perovskite InLaO3 / LAK / cell volume per atom: 14.5 Å3/atom [expt.: volume = 13.97 Å³/atom (295 K, diffraction)]
1T-PtS2 (P-3m1), on the r2SCAN+rVV10 structure / DD-RSH-CAM with spin-orbit coupling / computed band gap: 1.15 eV [expt.: band gap = 0.95 eV]
skutterudite IrAs3 / r2SCAN, at 300 K with vibrations / cell volume per atom: 19.4 Å3/atom [expt.: volume = 18.97 Å³/atom (diffraction)]
EuMg2Sb2 (europium magnesium antimonide) (#164) / LDA / μ_spin(Eu): 6.81 Bohr magnetons
Tl3PS4 (#62), using the r2SCAN-rVV10 relaxed structure / G0W0 from PBE / computed band gap: 2.92 eV [expt.: band gap = 2.2 eV (from P K emission and absorption edges, error 0.3 eV, X-ray emission and absorption)]
cubic ZrBaO3 (#221), r2SCAN-optimized structure / LC-ωPBE / computed band gap: 10.17 eV [expt.: band gap = 5.0 eV (perovskite, powder, optical spectroscopy)]
L12 YPd3 (Pm-3m) / rVV10 / cell volume per atom: 18.0 Å3/atom [expt.: volume = 16.89 Å³/atom (diffraction)]
monoclinic SmPO4 / r2SCAN+rVV10 / cell volume per atom: 11.7 Å3/atom [expt.: volume = 11.85 Å³/atom (diffraction)]
zinc-blende InP (F-43m), on the r2SCAN+rVV10 structure / HSE06, changed by as much as spin-orbit coupling changes the semilocal one / computed band gap: 1.39 eV [expt.: band gap = 1.34 eV (zincblende, 298 K, direct)]
alpha-B6O / MS2 / elastic stiffness coefficient c33: 494 GPa / elastic stiffness coefficient c44: 191 GPa / elastic stiffness coefficient c66: 249 GPa
xenotime TbPO4 / revPBE+D3 / length of lattice vector a: 6.940 Å / c lattice constant: 6.079 Å [expt.: a = 6.941, c = 6.07 Å (zircon)]
corundum-type Mg4Ta2O9 (P-3c1), on the r2SCAN structure / r2SCAN with spin-orbit coupling / computed band gap: 4.79 eV
BaMn2P2 (barium manganese phosphide) (#139) / vdW-DF-cx / cell volume per atom: 17.9 Å3/atom [expt.: volume = 21.29 Å³/atom (diffraction)]
α-BiB3O6 (C2) / r2SCAN+D3 / εs: 9.0 [expt.: static permittivity = 13.8 (α, single crystal, 298 K, eps33 component, constant stress, impedance method)]
kyawthuite (BiSbO4) / r2SCAN / cell volume per atom: 13.1 Å3/atom [expt.: volume = 12.86 Å³/atom (293 K, diffraction)]
trirutile Ta2NiO6, geometry optimized at the r²SCAN-D4 level / HSE06 (remark: on the structure from r²SCAN+D4, of the electrons alone, at long wavelengths) / refractive index (RI): 2.20 / Δn: 0.100
β-brass (ZnCu) / BEEF-vdW / cell volume per atom: 13.4 Å3/atom [expt.: volume = 12.77 Å³/atom (diffraction)]
zincblende CuI / r2SCAN, corrected for spin-orbit coupling / ΔEf: -0.18 eV atom⁻¹ [expt.: formation enthalpy = -67.8 kJ/mol (marshite, 298 K)]
eta-carbide-type Ni2Ti4O / vdW-DF3-opt2 / length of lattice vector a: 11.236 Å [expt.: a = 11.328 Å (X-ray and neutron powder diffraction)]
body-centered cubic Ba / optB86b-vdW / length of lattice vector a: 4.893 Å [expt.: a = 5.02 Å (bcc)]
full-Heusler AlVMn2 / BLYP / ΔEf: -0.30 eV atom⁻¹
cubic SnMg2 / LDA / rigidity modulus μ of the isotropic aggregate: 32.0 GPa / E_iso: 78.2 GPa / ν (polycrystalline): 0.223 / elastic stiffness coefficient c11: 82.8 GPa / elastic stiffness coefficient c12: 29.1 GPa / elastic stiffness coefficient c13: 29.1 GPa [expt.: shear modulus = 34.2 GPa (single crystal, isotropic average of measured single-crystal elastic constants), C11 = 82.4 GPa (300 K), C12 = 20.8 GPa (sound velocities)]
LaAu intermetallic (#62) / r2SCAN / length of lattice vector a: 7.653 Å / cell parameter along the b axis: 4.880 Å / c lattice constant: 5.924 Å [expt.: a = 7.605 Å (single crystal, 295 K, single-crystal X-ray diffraction, on the paper's own axes)]
EuAuSb (P63/mmc) / PBE0 / ΔEf: -0.99 eV atom⁻¹
chalcopyrite CdSiAs2 / LDA (remark: of the electrons alone, at long wavelengths) / refractive index (RI): 3.71 / Δn: 0.0239
rock-salt SrO (Fm-3m) / vdW-DF3-opt2 / cell volume per atom: 17.0 Å3/atom [expt.: volume = 17.01 Å³/atom (diffraction)]
beta-FeSO4 / r2SCAN+U / cell volume per atom: 11.9 Å3/atom [expt.: volume = 11.81 Å³/atom (293 K, diffraction)]
LaIr3 intermetallic (#166) / vdW-DF3-opt2 / total magnetic moment per atom: 0.00 Bohr magnetons per atom
Cs2W3O12Te (#173) / LAK / ΔEf: -2.27 eV atom⁻¹
cubic NbC / HSE06+D3 / length of lattice vector a: 4.409 Å [expt.: a = 4.471 Å (NaCl type, powder, 301 K, X-ray diffraction)]
half-Heusler SnPtHf / B3LYP / ΔEf: -1.12 eV atom⁻¹
α-Cr2O3 / r2SCAN (remark: the highest of several in any direction; with HSE06's ε∞) / longitudinal-optical (LO) phonon frequency at the Brillouin zone center: 747 cm^-1